DFT results

orthorhombic Dy4GaSbS9 in Aea2 by SCAN => energy of formation -1.77 eV/atom
B2 ScRh by HSEsol => energy of formation -1.25 eV/atom; vs expt.: formation enthalpy = -189 kJ/mol
perovskite KCoF3 in Pm-3m by r2SCAN+U => isotropic shear modulus 39.5 GPa, isotropic Young's modulus 102 GPa, isotropic Poisson's ratio 0.293, elastic constant C11 150 GPa, elastic constant C12 48.3 GPa, elastic constant C13 48.3 GPa; vs expt.: shear modulus = 36.84 GPa (perovskite, 298 K, Hill average of measured single-crystal constants, ultrasonic pulse), Poisson's ratio = 0.294 (perovskite, 298 K, Hill average of measured single-crystal constants, ultrasonic pulse)
Cr2(SO4)3 in R-3 by PBE0 => computed least direct gap 5.65 eV